Computed values

Au3O (P-31m) by r²SCAN => V/N 15.7 Å³ per atom
AgInSSe (R-3m), in the YAgSSe lattice by r²SCAN => lowest Γ-point phonon frequency excluding acoustic modes (imaginary reported as negative) -49.06 1/cm
potassium lithium arsenide (K2LiAs) (R3m) by HSE06 => theoretical band gap E_g 0.67 eV
indium vanadium selenide (InVSe2) (P-6m2) by HISS => mean density of states in a window of roughly ±0.4 eV centred on E_F 0.363 states/eV per atom
Cs4SeS5 (Cm) by PET-MAD-S 1.6 (machine-learned potential) (remark: without LO-TO splitting) => ω_max(Γ) 445 1/cm
ZrPdAuSn intermetallic (F-43m) by RPA@r²SCAN => heat of formation -0.59 eV per atom
vanadium germanide (VGe) (P213) by PET-MAD-S 1.6 (machine-learned potential) => V/N 14.2 Å³ per atom
AlGa3O4 (C2) by r²SCAN+D4 (remark: without LO-TO splitting) => ω_max(Γ) 702 1/cm
radium cadmium arsenide (RaCd2As2) (P-3m1) by HISS => V/N 28.5 Å³ per atom
Al4AsSb3 (P-4m2), -2% strain applied along the [100] axis by PBEsol => lowest Γ-point phonon frequency excluding acoustic modes (imaginary reported as negative) 53.37 1/cm, average lattice thermal conductivity at 300 K 25.75 W/m-K, in-plane (⊥ c) lattice thermal conductivity at 300 K 27.39 W/m-K, c-axis phonon thermal conductivity κ_ph at T = 300 K 22.49 W/m-K, κ_l,avg (300 K, no isotope scattering) 26.14 W/m-K
ZnNa2SiS2Se2 (Fmm2) by PBEsol => lowest Γ-point phonon frequency excluding acoustic modes (imaginary reported as negative) 60.57 1/cm
In2Sb2S3Se3 (R3m), +1% biaxial strain in the (0001) plane by rVV10 => strain energy per atom 1.524 meV atom⁻¹, mean in-plane stress (negative in compression) 0.938 GPa
HfRuIrTl intermetallic (F-43m) by HSE06 (remark: doubtful: it includes the strain energy of another functional's geometry) => heat of formation -0.52 eV per atom
chalcopyrite zinc germanium diarsenide, (110) biaxial strain, ε = +2.4% by LC-ωPBE => theoretical minimum direct energy gap 5.325 eV, strain energy per atom 14.32 meV atom⁻¹, mean in-plane stress (negative in compression) 4.342 GPa [experimental value: unstrained ZnGeAs2 (I-42d): band gap = 1.15 eV]
BaSrCa2Pt (P4/mmm) by PET-OMat-S (machine-learned potential) => bulk modulus B_0 22 GPa
BaGaAl (P4/nmm) by HISS => V/N 27.9 Å³ per atom